First-principles data

compound; symmetry; system; theory; V/N [Å³/atom]; observed
Al2BiLaO6; P4_2/mcm, #132; at a pressure of 12 GPa; r2SCAN; 10.3; -
W3Ta4; R3m; -; PBEsol; 17.3; -
Li7O6Ta; R3, #146; uniaxial strain ∥ [0001]: -1.5%; MACE-MPA-0 (machine-learned potential); 9.5; -
strontium copper tellurate (Sr2CuTeO6); I4/m, #87; +1.6% (001) biaxial strain; MACE-MPA-0 (machine-learned potential); 13.2; unstrained Sr2CuTeO6 (I4/m): volume = 12.49 Å³/atom (diffraction)
AsGaInP; P3m1, #156; -; PBE; 25.1; -
zincblende aluminum antimonide; -; +3% (001) biaxial strain; PBE; 31.1; unstrained AlSb (F-43m): volume = 28.86 Å³/atom (diffraction)
Ge3Mo2Si5Ta2; Amm2, #38; -; MACE-MPA-0 (machine-learned potential); 14.6; -
ZnTe; P63mc; -2% biaxial strain in the (0001) plane; PBEsol; 27.2; unstrained ZnTe (F-43m): volume = 28.22 Å³/atom (diffraction)
CdZnTe2; P3m1; at 1.5 GPa; PET-OMat-S+D3(BJ) (machine-learned potential); 30.4; -
Ge3Si4Sn3; Imm2, #44; +1.5% (001) biaxial strain; MACE-MPA-0 (machine-learned potential); 25.5; -
Bi2ClIO2; Pmn2_1, #31; -; MACE-MPA-0+D3(BJ) (machine-learned potential); 22.4; -
nickel monosilicide (NiSi); Pmmn, #59; +2.4% (001) biaxial strain; PET-OMAD-S (machine-learned potential); 11.7; unstrained NiSi (Pnma): volume = 12.09 Å³/atom (diffraction)
K2S3; Pnma; -; PBEsol; 26.4; K2S3 (Cmc21): volume = 27.08 Å³/atom (diffraction)
GeSnTe2; C2/m, #12; ordered, space group C2/m; PBEsol; 28.4; -
MgZnO2; P3m1; -1.5% biaxial strain in the (0001) plane; rigid-ion Morse (force field); 11.7; -
Ag2BaSe4Sn; I222, #23; uniaxial strain ∥ [001]: +1.5%; PBEsol; 27.4; unstrained Ag2BaSe4Sn (I222): volume = 27.81 Å³/atom (298 K, diffraction)